{"compound": "Ca4ZnGa3", "space_group": "Pmm2", "method": "r2SCAN", "V/N [A^3/atom]": 25.8}
{"compound": "GaNi₂Er₂", "space_group": "Immm", "method": "r2SCAN", "V/N [A^3/atom]": 17.7}
{"compound": "Ga₂ZnCl₆", "space_group": "C2/c", "method": "r²SCAN+rVV10", "V/N [A^3/atom]": 26.1}
{"compound": "K4U3ZrS8", "space_group": "R-3m", "method": "r²SCAN+rVV10", "V/N [A^3/atom]": 25.4}
{"compound": "K2ReI6", "space_group": "P21/c", "method": "r²SCAN+rVV10", "V/N [A^3/atom]": 38.3, "observed": "K2ReI6 (Pc): volume 38.75 Å³/atom (295 K, diffraction)"}
{"compound": "AuLa₃", "space_group": "Pnma", "method": "r2SCAN", "V/N [A^3/atom]": 33.8}
{"compound": "TcCsF₅", "space_group": "Pmc2₁", "method": "r2SCAN", "V/N [A^3/atom]": 18.6}
{"compound": "Nb₂ZrAs", "space_group": "Cmcm", "method": "r2SCAN", "V/N [A^3/atom]": 18.6}
{"compound": "C₂₂H₁₆O₂", "space_group": "Pc", "method": "r²SCAN+rVV10", "V/N [A^3/atom]": 9.4}
{"compound": "MgCo₂P₂O₈", "space_group": "C2/c", "method": "r²SCAN+U", "V/N [A^3/atom]": 11.3}
{"compound": "NiCrSrP₂", "space_group": "I4̄m2", "method": "r2SCAN", "V/N [A^3/atom]": 17.7}
{"compound": "Mn₂K₅S₆", "space_group": "C2/c", "method": "r²SCAN+rVV10", "V/N [A^3/atom]": 29.0}